DFT results

We ran rev-vdW-DF2 on Mo1 O5 V1 [P4/n, No. 85] ((001)-plane biaxial strain: -1.2%) and found that its density of states within about 0.4 eV of the Fermi level is 0.192 states/eV per atom, its spin polarisation near the Fermi level is 28.56 %, its largest spin moment on one atom is 0.690 μB, its energy relative to the unstrained cell is 1.302 meV/atom and its mean in-plane stress, positive in tension is -0.948 GPa. In experiments on unstrained Mo1 O5 V1 (P4/n), the ordered moment is 0.41 μB (for V, 2 K, neutron powder diffraction).
When C3 Pb1 Si3 Sn1 [P3m1, No. 156] ([11-20] axis strained uniaxially by +1.5%) is calculated with rev-vdW-DF2 (remark: doubtful: the cells may differ in a second way, such as a distortion that only some of them made, so their differences needn't come from the stated change), the volume is 15.6 Å³/atom.
We ran BLYP on Hf1 O8 Ti2 W1 [Cmmm, No. 65] (remark: doubtful: it includes the strain energy of another functional's geometry) and found that its formation energy is -2.98 eV/atom.
We ran PBE on Pb1 Se2 Sn1 [R-3m, No. 166] and found that its formation energy is -0.50 eV/atom.
When C2 Ge1 Pb3 [P3m1, No. 156] is calculated with PET-MAD-S 1.6 (machine-learned potential), the formation energy is 1.14 eV/atom.
When Zr3TiZn8 [R3m] is calculated with r2SCAN, the volume is 16.1 Å³/atom.
We ran PBE on Ge2 O5 Y2 [P-3m1, No. 164] (remark: doubtful: it includes the strain energy of another functional's geometry) and found that its formation energy is -2.11 eV/atom.
When Ca3 S1 Si1 [Pm-3m, No. 221] is calculated with PBE (remark: doubtful: the gap is so narrow that the bands may be crossed or inverted), the theoretical smallest direct gap is 0.137 eV.